{"compound": "C2Cl4N3P", "space_group": "Cmcm", "system": "-3% uniaxial strain along [001], other dimensions held", "method": "HSE06+D3", "calculated bandgap [eV]": 4.93}
{"compound": "I₆InK₂Sc", "space_group": "R3, rhombohedral", "method": "revM06", "calculated bandgap [eV]": 4.45}
{"compound": "BrCl₃Cs₂I₂Sn", "space_group": "Fmm2, orthorhombic", "method": "GW (G0W0@HSE06)", "calculated bandgap [eV]": 3.68}
{"compound": "C₄H₁₂F₄O₂S₂Sn₂", "space_group": "P-1, triclinic", "system": "under 1.5 GPa pressure", "method": "HSE06+D3(BJ)", "calculated bandgap [eV]": 5.04}
{"compound": "Cd₂MgY₂Zn₂", "space_group": "P-1, triclinic", "system": "ordered P-1 structure with 43% unlike-atom pairs", "method": "r²SCAN+SOC", "calculated bandgap [eV]": 0.00}
{"compound": "GaInS₃", "space_group": "P6₁, hexagonal", "system": "under 1.5 GPa pressure", "method": "M08-SO", "calculated bandgap [eV]": 5.23, "experiment": "GaInS3 (P61) at ambient pressure: band gap = 2.73 eV (imaging spectroscopic ellipsometry)"}
{"compound": "Co₂MnPd", "space_group": "P3m1, trigonal", "method": "HSEsol", "calculated bandgap [eV]": 0.00}
{"compound": "4Hb-TaS2", "space_group": "P63/mmc", "system": "+1% biaxial strain in the (0001) plane", "method": "vdW-DF3-opt1", "calculated bandgap [eV]": 0.00}